| compound | symmetry | case | measured | method | remark | result |
|---|---|---|---|---|---|---|
| rhombohedral BaSrRhGe | R3m | Mg-for-Sr substitution (MgSr), 1 in 7 | - | r2SCAN | - | ΔE<sub>sub</sub> 0.76 eV |
| orthorhombic Ni<sub>3</sub>AgCu<sub>4</sub> | Pmm2 | - | - | HSE03 | - | calculated energy gap 0.00 eV |
| tetragonal PdAuSb<sub>4</sub> | P4/mmm | - | - | LDA (VWN)+SOC | - | average DOS within approximately ±0.4 eV of the Fermi level 0.376 states/eV per atom |
| pyroxene-type iron metagermanate | - | - | volume = 11.36 Å³/atom (diffraction) | PET-OMat-S (machine-learned potential) | - | atomic volume 11.9 A^3/atom |
| tetragonal Ti<sub>5</sub>PdSb<sub>2</sub> | I4/mcm | (101) surface, 11.5 Å film | - | r2SCAN+SOC | - | calculated energy gap 0.00 eV |
| monoclinic Ca<sub>4</sub>Bi<sub>4</sub>O<sub>8</sub>IBr<sub>3</sub> | Cm | - | - | HSE06 | - | lattice constant a 11.36 Å; b lattice parameter 11.19 Å; c lattice constant 7.015 Å; density 6.029 g/cm^3; nearest-neighbor distance averaged over all atoms 2.475 Å; conventional unit cell angle β 112.9 deg |
| cubic PdNi<sub>4</sub>S<sub>8</sub> | F-43m | (001) surface, 14.2 Å film | - | WC | - | average DOS within approximately ±0.2 eV of the Fermi level 0.540 states/eV per atom |
| NbIr5Ga4 | P4/mmm | - | - | PBEsol | without LO-TO splitting | highest optical phonon frequency at Γ 260 cm-1 |
| SrLa2SnO6 | P21/c | In substituting for Sn, 1 in 4 | - | r2SCAN+rVV10 | - | net spin magnetization integrated over the cell 1 μB; maximum local spin moment 0.154 μB |
| monoclinic Tl<sub>16</sub>AlGa | C2/m | - | - | HSE06 | - | average DOS within approximately ±0.4 eV of the Fermi level 0.415 states/eV per atom; ΔE<sub>mix</sub> vs. I4/mmm Tl<sub>8</sub>Al and I4/mmm Tl<sub>8</sub>Ga -0.203 meV atom⁻¹ |
| hexagonal Ta<sub>6</sub>Ga<sub>5</sub> | P6<sub>3</sub>/mmc | - | - | r2SCAN+D3(BJ) | - | average DOS within approximately ±0.4 eV of the Fermi level 0.385 states/eV per atom |
| orthorhombic Y<sub>5</sub>Ni<sub>2</sub>As | Fmmm | neutral As self-interstitial (As<sub>i</sub>), 32-atom cell | - | optPBE-vdW | - | average DOS within approximately ±0.4 eV of the Fermi level 0.908 states/eV per atom |